Calculated properties

HSE06 run on MoSi2-type Au2Al (I4/mmm) finished: elastic constant C33 = 210.0 GPa, elastic constant C44 = 48.93 GPa, Poisson's ratio (Voigt–Reuss–Hill average) = 0.398, longitudinal wave speed cL in a polycrystal = 3.627 km s⁻¹, transverse sound velocity vt of the polycrystalline aggregate = 1.496 km s⁻¹, θD from elastic constants = 198.4 K
PBEsol run on tetragonal Sr2Pt6BC (P4mm), 1/1 superlattice finished: elastic constant C33 = 240.8 GPa, elastic constant C44 = 44.54 GPa, Poisson's ratio (Voigt–Reuss–Hill average) = 0.357, longitudinal wave speed cL in a polycrystal = 4.108 km s⁻¹, transverse sound velocity vt of the polycrystalline aggregate = 1.939 km s⁻¹, θD from elastic constants = 257.9 K
PBEsol run on tetragonal LaCoIn2Bi (P4/mmm) finished: elastic constant C33 = 115.7 GPa, elastic constant C44 = 22.24 GPa, Poisson's ratio (Voigt–Reuss–Hill average) = 0.333, longitudinal wave speed cL in a polycrystal = 3.517 km s⁻¹, transverse sound velocity vt of the polycrystalline aggregate = 1.761 km s⁻¹, θD from elastic constants = 201.7 K
PBEsol run on Ta2Ti2WRu3 (P4/mmm), 4 + 4 superlattice finished: elastic constant C33 = 399.7 GPa, elastic constant C44 = 75.34 GPa, Poisson's ratio (Voigt–Reuss–Hill average) = 0.350, longitudinal wave speed cL in a polycrystal = 5.200 km s⁻¹, transverse sound velocity vt of the polycrystalline aggregate = 2.496 km s⁻¹, θD from elastic constants = 337.6 K
r2SCAN run on tetragonal Ca2Sn2AsP (P4mm) finished: elastic constant C33 = 104.5 GPa, elastic constant C44 = 24.55 GPa, Poisson's ratio (Voigt–Reuss–Hill average) = 0.250, longitudinal wave speed cL in a polycrystal = 4.464 km s⁻¹, transverse sound velocity vt of the polycrystalline aggregate = 2.579 km s⁻¹, θD from elastic constants = 286.1 K
PBEsol run on hexagonal Hf2OsIn3 (P63/mmc) finished: elastic constant C33 = 261.4 GPa, elastic constant C44 = 84.16 GPa, Poisson's ratio (Voigt–Reuss–Hill average) = 0.299, longitudinal wave speed cL in a polycrystal = 4.253 km s⁻¹, transverse sound velocity vt of the polycrystalline aggregate = 2.276 km s⁻¹, θD from elastic constants = 281.2 K
r²SCAN+rVV10 run on trigonal HfNbS2Te2 (P3m1) finished: elastic constant C33 = 40.41 GPa, elastic constant C44 = 12.36 GPa, Poisson's ratio (Voigt–Reuss–Hill average) = 0.219
LDA run on BiSeI (P63mc) finished: elastic constant C33 = 39.80 GPa, elastic constant C44 = 15.63 GPa, Poisson's ratio (Voigt–Reuss–Hill average) = 0.285
PBEsol run on tetragonal BaSrMg2Co2Ga4 (P4/mmm), 1/1 superlattice finished: elastic constant C33 = 149.6 GPa, elastic constant C44 = 20.86 GPa, Poisson's ratio (Voigt–Reuss–Hill average) = 0.250, longitudinal wave speed cL in a polycrystal = 4.657 km s⁻¹, transverse sound velocity vt of the polycrystalline aggregate = 2.690 km s⁻¹, θD from elastic constants = 324.0 K
PBEsol run on hexagonal NaLaNiCuAs2 (P-6m2), 2/2 superlattice finished: elastic constant C33 = 49.63 GPa, elastic constant C44 = 30.22 GPa, Poisson's ratio (Voigt–Reuss–Hill average) = 0.240, longitudinal wave speed cL in a polycrystal = 4.112 km s⁻¹, transverse sound velocity vt of the polycrystalline aggregate = 2.405 km s⁻¹, θD from elastic constants = 293.4 K
vdW-DF-cx run on GaN (gallium nitride) finished: elastic constant C33 = 381.4 GPa, elastic constant C44 = 92.73 GPa, Poisson's ratio (Voigt–Reuss–Hill average) = 0.261, empirical-model Hv = 15.94 GPa, longitudinal wave speed cL in a polycrystal = 7.396 km s⁻¹, transverse sound velocity vt of the polycrystalline aggregate = 4.208 km s⁻¹; vs experimental value: C33 = 398 GPa (wurtzite, single crystal, bulk), C44 = 105 GPa (single crystal, 300 K), Poisson's ratio = 0.18 (single crystal, 298 K), microindentation hardness = 10.2 GPa (wurtzite), longitudinal speed of sound = 8 km/s (wurtzite), transverse speed of sound = 4.444 km/s (single crystal, average of measured single-crystal elastic constants)
PBEsol run on trigonal Sr2H2O2ClBr (P3m1) finished: elastic constant C33 = 62.32 GPa, elastic constant C44 = 10.92 GPa, median photon energy hν for optical transitions = 9.136 eV, Poisson's ratio (Voigt–Reuss–Hill average) = 0.324, longitudinal wave speed cL in a polycrystal = 4.066 km s⁻¹, transverse sound velocity vt of the polycrystalline aggregate = 2.076 km s⁻¹
PBEsol run on tetragonal Nb5RuSi2 (P-4m2) finished: elastic constant C33 = 431.5 GPa, elastic constant C44 = 96.21 GPa, highest Γ-point phonon frequency of the simulation cell = 319.4 cm^-1, Poisson's ratio (Voigt–Reuss–Hill average) = 0.277, longitudinal wave speed cL in a polycrystal = 6.623 km s⁻¹, transverse sound velocity vt of the polycrystalline aggregate = 3.679 km s⁻¹
rVV10 run on Ac2H2ClFI2 (R3m), 1 + 1 superlattice finished: elastic constant C33 = 39.24 GPa, elastic constant C44 = 7.18 GPa, Poisson's ratio (Voigt–Reuss–Hill average) = 0.304
rVV10 run on trigonal YLuH2ClI3 (P3m1), 1/1 superlattice finished: elastic constant C33 = 36.71 GPa, elastic constant C44 = 7.34 GPa, highest Γ-point phonon frequency of the simulation cell = 1012 cm^-1, Poisson's ratio (Voigt–Reuss–Hill average) = 0.266
PBEsol run on MgCdSc4O2 (R-3m), 1 + 1 superlattice finished: elastic constant C33 = 167.9 GPa, elastic constant C44 = 39.96 GPa, Poisson's ratio (Voigt–Reuss–Hill average) = 0.270, longitudinal wave speed cL in a polycrystal = 5.963 km s⁻¹, transverse sound velocity vt of the polycrystalline aggregate = 3.349 km s⁻¹, θD from elastic constants = 435.8 K
PBEsol run on rutile-type ruthenium dioxide finished: elastic constant C33 = 578.4 GPa, elastic constant C44 = 115.2 GPa, Poisson's ratio (Voigt–Reuss–Hill average) = 0.347
PBEsol run on tetragonal RhAuIn4 (P4/mmm) finished: elastic constant C33 = 121.6 GPa, elastic constant C44 = 29.14 GPa, Poisson's ratio (Voigt–Reuss–Hill average) = 0.368, longitudinal wave speed cL in a polycrystal = 3.635 km s⁻¹, transverse sound velocity vt of the polycrystalline aggregate = 1.659 km s⁻¹, θD from elastic constants = 198.9 K
rev-vdW-DF2 run on rhombohedral NbSeSH (R3m), 1/1 superlattice finished: elastic constant C33 = 51.98 GPa, elastic constant C44 = 16.36 GPa, highest Γ-point phonon frequency of the simulation cell = 1326 cm^-1, Poisson's ratio (Voigt–Reuss–Hill average) = 0.233
r2SCAN run on tetragonal Rb2SrCaAs2 (P-4m2) finished: elastic constant C33 = 35.41 GPa, elastic constant C44 = 5.17 GPa, Poisson's ratio (Voigt–Reuss–Hill average) = 0.301, longitudinal wave speed cL in a polycrystal = 3.208 km s⁻¹, transverse sound velocity vt of the polycrystalline aggregate = 1.711 km s⁻¹, θD from elastic constants = 170.1 K
HSE06 run on AlB2-type TaB2 (P6/mmm) finished: elastic constant C33 = 492.3 GPa, elastic constant C44 = 222.5 GPa, Poisson's ratio (Voigt–Reuss–Hill average) = 0.227, longitudinal wave speed cL in a polycrystal = 7.042 km s⁻¹, transverse sound velocity vt of the polycrystalline aggregate = 4.184 km s⁻¹, θD from elastic constants = 661.5 K; vs experimental value: Debye temperature = 545 K
PBEsol run on tetragonal Co2PtAl3 (P4/mmm) finished: elastic constant C33 = 259.6 GPa, elastic constant C44 = 118.3 GPa, highest Γ-point phonon frequency of the simulation cell = 385.8 cm^-1, Poisson's ratio (Voigt–Reuss–Hill average) = 0.277, longitudinal wave speed cL in a polycrystal = 6.154 km s⁻¹, transverse sound velocity vt of the polycrystalline aggregate = 3.418 km s⁻¹
PBEsol run on hcp Au (P63/mmc) finished: elastic constant C33 = 230.3 GPa, elastic constant C44 = 23.90 GPa, Poisson's ratio (Voigt–Reuss–Hill average) = 0.418, longitudinal wave speed cL in a polycrystal = 3.330 km s⁻¹, transverse sound velocity vt of the polycrystalline aggregate = 1.247 km s⁻¹, θD from elastic constants = 163.8 K; vs experimental value: Au (Fm-3m): Poisson's ratio = 0.44 (annealed), longitudinal speed of sound = 3240 m/s (293 K, hard drawn), transverse speed of sound = 1.2 km/s (approximate), Debye temperature = 165 K (compiled low-temperature limit)
r2SCAN run on KNaCu2Te2 (P-3m1) finished: elastic constant C33 = 34.49 GPa, elastic constant C44 = 13.52 GPa, Poisson's ratio (Voigt–Reuss–Hill average) = 0.246, longitudinal wave speed cL in a polycrystal = 3.650 km s⁻¹, transverse sound velocity vt of the polycrystalline aggregate = 2.117 km s⁻¹, θD from elastic constants = 235.8 K
PBEsol run on trigonal Ca2MgBeSb2H2 (P3m1), 1/1 superlattice finished: elastic constant C33 = 52.78 GPa, elastic constant C44 = 30.74 GPa, Poisson's ratio (Voigt–Reuss–Hill average) = 0.251, longitudinal wave speed cL in a polycrystal = 4.539 km s⁻¹, transverse sound velocity vt of the polycrystalline aggregate = 2.617 km s⁻¹, θD from elastic constants = 323.5 K
HSE06 run on tetragonal Ca2SnPbAsP (P4mm), 1/1 superlattice finished: elastic constant C33 = 84.21 GPa, elastic constant C44 = 22.31 GPa, Poisson's ratio (Voigt–Reuss–Hill average) = 0.263, longitudinal wave speed cL in a polycrystal = 3.903 km s⁻¹, transverse sound velocity vt of the polycrystalline aggregate = 2.215 km s⁻¹, θD from elastic constants = 243.4 K
r2SCAN run on Mo2C (P-3m1) finished: elastic constant C33 = 491.3 GPa, elastic constant C44 = 135.1 GPa, Poisson's ratio (Voigt–Reuss–Hill average) = 0.273, longitudinal wave speed cL in a polycrystal = 7.323 km s⁻¹, transverse sound velocity vt of the polycrystalline aggregate = 4.092 km s⁻¹, θD from elastic constants = 584.6 K; vs experimental value: Mo2C (Pbcn): Poisson's ratio = 0.264 (ultrasonic pulse-echo), longitudinal speed of sound = 6.906 km/s (polycrystal, ultrasonic pulse-echo), transverse speed of sound = 3.905 km/s (polycrystal, ultrasonic pulse-echo); MoC0.5 (α-Mo2C, orthorhombic, Pbcn): Debye temperature = 473 K (calorimetric, carbon ordered, low-temperature heat capacity)
PBEsol run on CdTiAl2 (P4/mmm) finished: elastic constant C33 = 188.9 GPa, elastic constant C44 = 68.24 GPa, highest Γ-point phonon frequency of the simulation cell = 308.7 cm^-1, Poisson's ratio (Voigt–Reuss–Hill average) = 0.231, longitudinal wave speed cL in a polycrystal = 6.076 km s⁻¹, transverse sound velocity vt of the polycrystalline aggregate = 3.593 km s⁻¹
HSE06 run on tetragonal ZrTiSi (P4/nmm), 1/1 superlattice finished: elastic constant C33 = 302.9 GPa, elastic constant C44 = 64.86 GPa, highest Γ-point phonon frequency of the simulation cell = 369.1 cm^-1, Poisson's ratio (Voigt–Reuss–Hill average) = 0.330
r2SCAN run on CuAu-type copper indium sulfide finished: elastic constant C33 = 94.47 GPa, elastic constant C44 = 36.71 GPa, Poisson's ratio (Voigt–Reuss–Hill average) = 0.337, longitudinal wave speed cL in a polycrystal = 4.826 km s⁻¹, transverse sound velocity vt of the polycrystalline aggregate = 2.393 km s⁻¹, θD from elastic constants = 288.8 K; vs experimental value: CuInS2 (roquesite, I-42d): Debye temperature = 273 K (extrapolated to 0 K)
PBEsol run on tetragonal Ga2Se2S (I41md) finished: elastic constant C33 = 44.37 GPa, elastic constant C44 = 17.51 GPa, highest Γ-point phonon frequency of the simulation cell = 385.0 cm^-1, median photon energy hν for optical transitions = 5.249 eV, Poisson's ratio (Voigt–Reuss–Hill average) = 0.330, longitudinal wave speed cL in a polycrystal = 3.198 km s⁻¹
r2SCAN run on Zr2Si (P4/nmm) finished: elastic constant C33 = 284.4 GPa, elastic constant C44 = 76.22 GPa, Poisson's ratio (Voigt–Reuss–Hill average) = 0.275, longitudinal wave speed cL in a polycrystal = 5.930 km s⁻¹, transverse sound velocity vt of the polycrystalline aggregate = 3.304 km s⁻¹, θD from elastic constants = 406.1 K